Formula  Space group  System  experiment  Method  Remark  Result
zincblende CdS  -  +2% strain applied along the [001] axis  CdS (F-43m): highest zone-centre phonon = 246 cm⁻¹ (film, 4.1 nm, 100 K, in situ resonant Raman)  DFT-PBEsol  without LO-TO splitting  highest zone-center phonon frequency 237 cm-1
Fe2Pt3Pd3  P4mm  biaxially strained by +0.8% in the (001) plane  -  PET-OMat-S (machine-learned potential)  -  energy relative to the unstrained cell 1.196 meV/atom; mean in-plane stress, positive in tension 1.594 GPa